Simulation summary

compound; symmetry; system; observed; theory; remark; result
SrZn2Sb2; P-3m1; -; -; r²SCAN+D4; doubtful; density of states N(E) averaged over approximately E_F ± 0.2 eV 0.025 states/eV per atom
hexagonal cadmium telluride (101̄0); -; 15.9-Å-thick slab; CdTe (P63mc): band gap = 1.47 eV (film, UV-Vis absorption); PBE+D3(BJ); -; computed band gap E_g 1.18 eV
In₁₀AlGaN₁₂; I4̄2m; -; -; DFT-LDA; doubtful: it includes the strain energy of another functional's geometry; formation energy referenced to the P4̄m2 phases of In₅AlN₆ and In₅GaN₆ 0.089 meV atom⁻¹
MoCo₂B₄ (001); Immm; 18.6-Å-thick slab; -; GGA-PBE; -; "average distance from each atom to its closest neighbor 1.937 angstrom; distance between the top and bottom atomic planes of the slab 16.89 angstrom; shortest interatomic distance 1.788 angstrom"
β-InSe; P63/mmc; sheet, 1 layer; -; PBE0@PBE; -; IP 6.82 eV
2H-WTe2; P63/mmc; sheet, 4 layers; -; GGA-PBEsol; -; IP 4.62 eV
TaMoS₂Se₂; P6̄m2; Sb-on-Mo substitution, 1 in every 4 substituted; -; SCAN; doubtful; density of states N(E) averaged over approximately E_F ± 0.4 eV 0.501 states/eV per atom
Si3Ge5; P3m1; -; -; DFT-LDA; -; "computed max. energy gap near E_F 0.207 eV; computed energy separation between the highest filled and lowest empty states 0.207 eV"
NiAl₂ (001); Immm; 8.0-Å-thick slab; -; GGA-PBE; -; WF 4.15 eV
MoSi2-type FeAl₂ (100); -; 5.9-Å-thick slab; -; r²SCAN+rVV10; doubtful: it includes the strain energy of another functional's geometry; surface energy σ 2.99 J m⁻²
ordered Cd₀.₂₅Zn₀.₇₅O; Pm; -; -; r2SCAN meta-GGA; -; heat of formation -1.51 eV per atom
NbRu2Ti; Fm-3m; (110) surface, 8.7 Å film; -; GGA-PBEsol; -; WF 4.54 eV
LiHg₃; P6₃/mmc; Cu-on-Li substitution, biaxial ε_∥ = +1.2% on (0001), doping level 1/6; -; r2SCAN meta-GGA; doubtful: it includes the strain energy of another functional's geometry; energy of substitution 1.72 eV
MgZn3S3Se; Cm; (010) surface, 9.7 Å film; -; TPSS; -; electron affinity χ 3.30 eV
ordered PtSi₀.₇₅Ge₀.₂₅; Pm; -; -; GGA-PBEsol; -; "theoretical density 12.78 g/cm3; average distance from each atom to its closest neighbor 2.431 angstrom; a 5.628 angstrom; b 3.623 angstrom; c 5.971 angstrom; lattice parameter β (conventional cell) 90.17 °"
Ti2PtNiSi2; Pmc21; neutral Ti vacancy (next to 4 Ni, 2 Pt, 5 Si and 4 Ti), 24-atom cell; -; GGA-PBE; -; "mean outward NN displacement Δr around the defect -0.024 angstrom; maximum change in position of a host atom 0.157 angstrom"